When a lithium substitutional on sodium (LiNa) in nitratine (NaNO3) (site fraction 1/8) is calculated with DFT-r2SCAN, the lattice constant a is 5.014 Å, the c lattice constant is 16.12 Å, the mean distance between the dopant and its 6 nearest neighbours is 2.190 Å and the volume change per atom is -2.758 %.

When a (110) film of RuNiAl2 (about 10 Å thick) is calculated with DFT-PBEsol, the lattice constant a is 4.202 Å, the unit-cell edge length b is 5.675 Å, the average nearest-neighbour interatomic distance is 2.487 Å and the out-of-plane distance between the outermost atoms is 8.425 Å.

When a hafnium substitutional on titanium (HfTi) in antiferrodistortive SrTiO3 (site fraction 1/8) is calculated with DFT-PBEsol, the lattice constant a is 5.532 Å, the c lattice constant is 7.872 Å, the mean distance between the dopant and its 6 nearest neighbours is 2.038 Å and the volume change per atom is 2.062 %.

When LiAuS (Fddd, No. 70) is calculated with DFT-r2SCAN, the lattice constant a is 8.988 Å, the unit-cell edge length b is 9.054 Å and the c lattice constant is 11.24 Å. As measured, it has a = 8.925, b = 8.969, c = 11.206 Å (153 K, diffraction, on the paper's own axes).

When a gallium substitutional on germanium (GaGe) in GeSi3 (P-4m2, No. 115) (site fraction 1/8) is calculated with DFT-PBEsol, the lattice constant a is 3.887 Å, the c lattice constant is 5.505 Å and the volume change per atom is 0.139 %.

We ran DFT-PBEsol on a vanadium substitutional on tin in SnSi2O6 (C2, No. 5) (site fraction 1/4) and found that its lattice constant a is 9.250 Å, its unit-cell edge length b is 4.873 Å, its c lattice constant is 5.634 Å, its mean distance between the dopant and its 4 nearest neighbours is 1.779 Å and its volume change per atom is -0.098 %.

When InGaO3 (R3c) is calculated with DFT-PBEsol, the lattice constant a is 5.267 Å and the c lattice constant is 13.81 Å.

When a lithium substitutional on cadmium (LiCd) in D019 MgCd3 (P6_3/mmc, No. 194) (site fraction 1/18) is calculated with DFT-PBEsol, the lattice constant a is 6.191 Å, the c lattice constant is 4.910 Å, the mean distance between the dopant and its 12 nearest neighbours is 3.031 Å and the volume change per atom is -1.349 %.

When Ag2CuSn (Pmn21) is calculated with DFT-PBEsol, the lattice constant a is 4.623 Å, the unit-cell edge length b is 4.986 Å, the c lattice constant is 5.823 Å, the mass density is 9.849 g/cm³, the average nearest-neighbour interatomic distance is 2.808 Å and the minimum atomic pair distance r_min is 2.797 Å.

When MnFeB2 (Pmn21) is calculated with DFT-PBEsol, the lattice constant a is 2.955 Å, the unit-cell edge length b is 5.313 Å, the c lattice constant is 4.028 Å, the mass density is 6.953 g/cm³, the average nearest-neighbour interatomic distance is 1.961 Å and the minimum atomic pair distance r_min is 1.797 Å.

When BiSb3Se3Te3 (Cm, No. 8) is calculated with PBE+D3(BJ), the lattice constant a is 7.241 Å, the unit-cell edge length b is 4.181 Å and the c lattice constant is 19.47 Å.

When a lithium substitutional on nickel (LiNi) in IrCo2Ni (P3m1, No. 156) (doped with 25% lithium) is calculated with DFT-PBE, the lattice constant a is 2.616 Å, the c lattice constant is 8.197 Å, the mean distance between the dopant and its 12 nearest neighbours is 2.602 Å and the volume change per atom is 0.078 %.